Crystal; Space group; System; Theory; Remark; Result; measured
rock-salt RbI; -; -; r2SCAN+rVV10; -; calculated lowest direct bandgap 4.414 eV; band gap 6.37 eV
BaAlGeH; P3m1; uniaxial ε_[0001] = +1.6%, ε⊥ = 0; GGA-PBE; -; "strain energy per atom 0.947 meV atom⁻¹; applied uniaxial stress (σ > 0 for tension) 0.963 GPa"; -
ordered AlAs0.5Sb0.5; P-4m2; -2% equibiaxial strain in (001); PET-OMat-S (machine-learned potential); without LO-TO splitting; highest phonon wavenumber at q = 0 (without LO–TO splitting) 359 cm^-1; -
wurtzite ZnS; P63mc; -; GGA-PBEsol; -; "c33 150.6 GPa; c44 28.33 GPa; Poisson's ratio from the Hill-averaged bulk and shear moduli 0.313; longitudinal acoustic velocity (polycrystalline average) 5.430 km s⁻¹; shear sound speed (polycrystalline) 2.833 km s⁻¹; θD^el 352.6 K"; "C33 140 GPa (single crystal, ultrasonic), C44 28.6 GPa, Poisson's ratio 0.31 (single crystal); ZnS (F-43m): longitudinal speed of sound 5.4 km/s (from the elastic moduli and density), transverse speed of sound 2.78 km/s (from the shear modulus and density); ZnS (phase not stated): Debye temperature 336 K (from elastic constants extrapolated to 0 K)"
SnIn2; Fm-3m; -; r²SCAN; -; formation energy from the elements 0.1 eV/atom; -
SrNi2As2; I4/mmm; -; r²SCAN; doubtful: it relaxed to a cell whose proportions differ from the given one's by over 8%; near-Fermi-level density of states (DOS, window half-width ≈ 0.2 eV) 0.620 states/eV per atom; -
zinc-blende ZnSe; F-43m; +3% biaxial strain in the (110) plane; WC; -; calculated electronic band gap 0.9 eV; unstrained ZnSe (cubic, F-43m): band gap 2.8 eV
ordered Ga0.5Al0.5N; R3m; (0001) in-plane biaxial strain of +1.6%, no out-of-plane cell relaxation; rev-vdW-DF2; -; "hole conductivity effective mass (directional harmonic mean) 0.472 m₀; strain energy per atom 8.147 meV atom⁻¹; mean biaxial stress (tension positive) 7.251 GPa"; -
L12 MgAg3; -; -1.6% equibiaxial strain in (001); r²SCAN; -; volume per atom 17 A^3/atom; unstrained MgAg3 (Pm-3m): volume 17.34 Å³/atom (diffraction)
TiTaCu2; P-6m2; -; PET-OMAD-S (machine-learned potential); without LO-TO splitting; highest phonon wavenumber at q = 0 (without LO–TO splitting) 234 cm^-1; -
alpha-ThSi2-type LaSi2; I41/amd; -; r²SCAN; -; lowest ω_opt(Γ) (< 0 if imaginary) 106.8 cm^-1; -
vacancy-ordered double perovskite Cs2TeI6; -; at 0.5 GPa; MACE-MPA-0 (machine-learned potential); without LO-TO splitting; highest phonon wavenumber at q = 0 (without LO–TO splitting) 150 cm^-1; -
chalcopyrite-type LiPN2; -; at 15 GPa; GGA-PBEsol; -; hole conductivity effective mass (directional harmonic mean) 1.236 m₀; -
rhombohedral Sb; R-3m; at 0.5 GPa; LDA; doubtful; near-Fermi-level density of states (DOS, window half-width ≈ 0.2 eV) 0.096 states/eV per atom; -
vacancy-ordered double perovskite Cs2SnBr6; -; -; HSEsol; -; calculated electronic band gap 2.4 eV; -
defect chalcopyrite ZnGa2Te4; -; -; GGA-PBEsol; -; bulk modulus 35 GPa; ZnGa2Te4 (alloy, I-42m): bulk modulus 39.8 GPa (295 K, diamond-anvil X-ray diffraction to 12.1 GPa)
CdCl2; Pnnm; -; GGA-PBEsol; without LO-TO splitting; highest phonon wavenumber at q = 0 (without LO–TO splitting) 274 cm^-1; -
Ca2PI; R-3m; -; TASK; -; hole conductivity effective mass (directional harmonic mean) 0.861 m₀; -
BaRh2; Fd-3m; -; LDA (VWN); -; calculated electronic band gap 0.0 eV; band gap 0 eV (C15, a metal, no gap)
BeZnSeTe; R3m; -3% equibiaxial strain in (0001); PBEsol on HSE06 bands with spin–orbit coupling; -; "mean mobility of electrons over crystal directions at 300 K 919.2 cm2/V·s; 300 K electron mobility averaged within the strain plane 859.7 cm2/V·s; electron mobility perpendicular to the strained plane at 300 K 1038 cm2/V·s; directionally averaged hole mobility at 300 K 318.2 cm2/V·s; mean μp within the strained plane at T = 300 K 421.4 cm2/V·s; hole mobility perpendicular to the strained plane at 300 K 111.8 cm2/V·s"; -
PtS; P42/mmc; -1.5% uniaxial strain along [001]; HSE06@PBE; -; calculated electronic band gap 1.6 eV; PtS (tetragonal, B17, P42/mmc): band gap 0.64 eV (polycrystal, thermal gap, p-type)
ordered Sn0.25Si0.75; P-4m2; +0.75% equibiaxial strain in (001); GFN1-xTB (tight binding); -; "strain energy per atom 0.793 meV atom⁻¹; mean biaxial stress (tension positive) 0.723 GPa"; -
ordered AlP0.5Sb0.5; P3m1; at 1 GPa; HSE06@PBE; -; calculated lowest direct bandgap 0.927 eV; -
HfTiGe2Si2; F222; -; r²SCAN; -; calculated electronic band gap 0.0 eV; -
rhombohedral AlF3; -; -; GGA-PBEsol; -; "G_VRH 62.52 GPa; Hill Young's modulus EH 123.8 GPa; c11 110.1 GPa; c12 -41.46 GPa; c13 28.78 GPa"; -
HfPt2Sn; Fm-3m; -; MS2; -; volume per atom 18 A^3/atom; -
NbGa3; I4/mmm; -; LDA; -; "near-Fermi-level density of states (DOS, window half-width ≈ 0.2 eV) 0.157 states/eV per atom; Fermi-surface average of vF 3.596 10⁵ m/s"; -
MgSiO3; R-3c; -; PET-MAD-S 1.6 (machine-learned potential); -; "lowest ω_opt(Γ) (< 0 if imaginary) 125.9 cm^-1; directionally averaged lattice thermal conductivity κL at 300 K 8.891 W/m-K; lattice thermal conductivity perpendicular to the c axis at 300 K 9.054 W/m-K; lattice thermal conductivity κL along c at 300 K 8.563 W/m-K; direction-averaged lattice contribution to the thermal conductivity at 300 K with every element isotopically pure 8.964 W/m-K"; MgSiO3 (enstatite, Pbca): thermal conductivity 4.5 W/(m K) (298 K, average of literature measurements, mostly 20-35 C), thermal conductivity 4.47 W/(m K) (293 K), thermal conductivity 4.34 W/(m K) (293 K)
rock-salt TiC; Fm-3m; +1.2% biaxial strain in the (001) plane; GGA-PBEsol; -; "ρph(300 K) in the ab plane 13.76 μΩ-cm; phonon contribution to the c-axis resistivity at 300 K 13.08 μΩ-cm; λ 0.207; 300 K electron mean free path 20.36 nm"; "unstrained TiC (face centered cubic, Fm-3m): resistivity 60 μΩ cm (293 K); unstrained TiC (face-centred cubic, Fm-3m): resistivity 68 μΩ cm (298 K)"
ScAlN2; P-4m2; +2% biaxial strain in the (001) plane; HSE03; -; calculated lowest direct bandgap 3.916 eV; -
zinc-blende InP; F-43m; at 6 GPa; LDA; -; volume per atom 23 A^3/atom; InP (F-43m) at ambient pressure: volume 25.03 Å³/atom (diffraction)
InAlP2; P3m1; -; GGA-PBEsol; -; "hole conductivity effective mass (directional harmonic mean) 0.296 m₀; G_VRH 36.98 GPa; Hill Young's modulus EH 95.39 GPa; c11 128.4 GPa; c12 54.02 GPa"; -